First-principles data

Crystal	Space group	Case	Method	Result	expt.
orthorhombic LiNb2O5	Cmmm	-	DFT-r2SCAN	a 4.054 Å; b lattice parameter 12.28 Å; c lattice constant 3.901 Å; mass density 4.664 g/cm3; mean nearest-neighbor separation 2.068 Å; minimum first-shell coordination distance d_min of Li 2.770 Å	-
AlTaO4	C2/m	-2.25% uniaxial strain along [010]	DFT-r2SCAN	a 12.25 Å; b lattice parameter 3.696 Å; c lattice constant 6.494 Å; mass density 6.458 g/cm3; mean nearest-neighbor separation 1.855 Å; minimum first-shell coordination distance d_min of Ta 1.811 Å	AlTaO4 (C2/m): a = 12.135, b = 3.776, c = 6.449 Å (database entry for the structure in Z. Anorg. Allg. Chem. 596, on the paper's own axes); unstrained AlTaO4 (alumotantite, Pbcn): density = 7.47 g/cm³
Zn5S4Se	R3m	-	DFT-PBE	a 3.890 Å; c lattice constant 47.74 Å; mass density 4.254 g/cm3; mean nearest-neighbor separation 2.367 Å; minimum first-shell coordination distance d_min of Zn 2.349 Å; longest Zn–X distance (X = first-shell neighbor) 2.483 Å	-
monoclinic ordered Ge0.375Si0.625	Cm	under uniaxial strain of +1% in the [100] direction	DFT-PBEsol	a 13.05 Å; b lattice parameter 3.897 Å; c lattice constant 6.734 Å; mass density 3.530 g/cm3; mean nearest-neighbor separation 2.371 Å; minimum first-shell coordination distance d_min of Si 2.344 Å	-